Calculated properties

Task: estimate the PBEsol result for orthorhombic Ba2SnTiO6 (Amm2) (ε_[001] = +1.5%, uniaxial) (remark: doubtful).
Answer: hole mass (harmonic mean over directions) 1.154 m_e

Q: What does LDA give for fluorite titania (P = 7.5 GPa)?
A: The volume is 8.6 Å³/atom.
Experimentally, TiO2 (P42/mnm) at ambient pressure has a volume of 10.38 Å³/atom (diffraction).

Q: What does PBE+D3(BJ) give for hexagonal NbW2MoSe8 (P-6m2) ((0001) plane strained biaxially by -3%)?
A: The lattice constant a is 3.215 Å, the lattice constant c is 25.71 Å, the density is 8.574 g/cm³, the mean distance to the nearest neighbour is 2.531 Å, the shortest distance from Se to its first shell of neighbours is 2.516 Å and the longest distance from Se to its first shell of neighbours is 2.559 Å.

Q: What does PBE give for monoclinic SnSiO4 (C2) (ε_[001] = -3%, uniaxial)?
A: The lattice constant a is 5.292 Å, the lattice constant b is 9.508 Å, the lattice constant c is 8.727 Å, the density is 3.189 g/cm³, the mean distance to the nearest neighbour is 1.706 Å and the shortest distance from Si to its first shell of neighbours is 1.621 Å.

Q: What does vdW-DF-cx give for tetragonal Cd2PbP2 (P-4m2)?
A: The density of states within about 0.2 eV of the Fermi level is 0.463 states/eV per atom.

Q: What does WC give for rhombohedral SnSi4C5 (R3m) (remark: doubtful: it includes the strain energy of another functional's geometry)?
A: The formation energy is 0.05 eV/atom.

Task: estimate the PW91 result for NiAs-type NiTe (P63/mmc) (+1% biaxial strain in the (0001) plane).
Answer: density of states within about 0.2 eV of the Fermi level 0.610 states/eV per atom, mean Fermi velocity 4.883 10⁵ m/s, energy relative to the unstrained cell 2.328 meV/atom and mean in-plane stress, positive in tension 1.652 GPa

Task: estimate the PET-OMat-S (machine-learned potential) result for Cu2NiSn (Amm2) (+1% biaxial strain in the (001) plane).
Answer: volume 14.0 Å³/atom
Measurements on unstrained Cu2NiSn (Fm-3m) find a volume of 13.26 Å³/atom (diffraction).

Q: What does PBEsol give for hexagonal Al2Nb (P6/mmm)?
A: The volume is 16.0 Å³/atom.

Q: What does PET-OMAD-S (machine-learned potential) give for trigonal Al2PAs (P3m1) (ε_[0001] = +1%, uniaxial)?
A: The volume is 21.8 Å³/atom.

Task: estimate the RPBE result for Sr2RuSnO6 (I4/m).
Answer: formation energy -1.95 eV/atom

Task: estimate the PBE result for trigonal AuInSe2 (P3m1) (lattice fixed to that of AuInS2).
Answer: density of states within about 0.2 eV of the Fermi level 0.189 states/eV per atom and mean Fermi velocity 3.769 10⁵ m/s

Task: estimate the HSE06 result for orthorhombic boron nitride (Fmm2) (ε = +2.4% along [100], all other strain components zero).
Answer: calculated band gap 4.66 eV
Experimentally, unstrained BN (hexagonal, P63/mmc) has a band gap of 5.9 eV.

Q: What does MACE-MPA-0 (machine-learned potential) give for a 2D form of cadmium(II) iodide (strained +2% along both in-plane axes)?
A: The energy relative to the unstrained cell is 3.746 meV/atom and the mean in-plane stress, positive in tension is 0.528 N/m.

Q: What does LDA give for rhombohedral silver tantalate (R-3c)?
A: The density is 9.588 g/cm³, the mean distance to the nearest neighbour is 2.046 Å, the lattice constant a is 5.421 Å, the lattice constant c is 13.75 Å and the mean distance from the Ag site to its 3 nearest neighbours is 2.302 Å.
In the lab, AgTaO3 (perovskite type) shows a density of 9.244 g/cm³ (X-ray cell volume).

Q: What does PBE give for cubic cadmium sulphide (F-43m) (lattice fixed to that of CdSe) (remark: without LO-TO splitting)?
A: The highest zone-center phonon frequency is 165 cm-1.
In experiments on unstrained CdS (P63mc), the zone-centre TO phonon is 6.9 THz.

Q: What does PBE give for hexagonal gallium(III) nitride (P63/mmc)?
A: The formation energy is 0.15 eV/atom.
In the lab, GaN (P63mc) shows a formation enthalpy of -37.7 kcal/mol (N2 equilibrium pressure).

Q: What does PBEsol give for tetragonal Sr2ZrNbO6 (P4/mmm)?
A: The volume is 13.5 Å³/atom.

Q: What does PBE give for tetragonal YSc2GaN4 (P4mm)?
A: The density is 5.168 g/cm³, the mean distance to the nearest neighbour is 2.153 Å, the lattice constant a is 3.228 Å, the lattice constant c is 9.392 Å and the mean distance from the Ga site to its 5 nearest neighbours is 2.234 Å.

Q: What does GLLB-SC give for monoclinic Ge8SSe7 (Cm)?
A: The hole mass (harmonic mean over directions) is 0.454 m_e.

Task: estimate the r2SCAN result for hexagonal Ca3TiCAs2 (P-6m2) (remark: not the ground state).
Answer: net magnetic moment 0.18 μB/atom

Q: What does LDA give for Na3Bi2PS6 (P-3m1)?
A: The calculated band gap is 0.15 eV.

Task: estimate the rev-vdW-DF2 result for hexagonal WMo3Se8 (P-6m2) ((0001) plane strained biaxially by +0.5%).
Answer: strain normal to the (0001) plane -0.229 %

Task: estimate the PBEsol result for trigonal Y2CdSe4 (P3m1) (75% unlike-species pairs, P3m1 ordering).
Answer: formation energy -1.18 eV/atom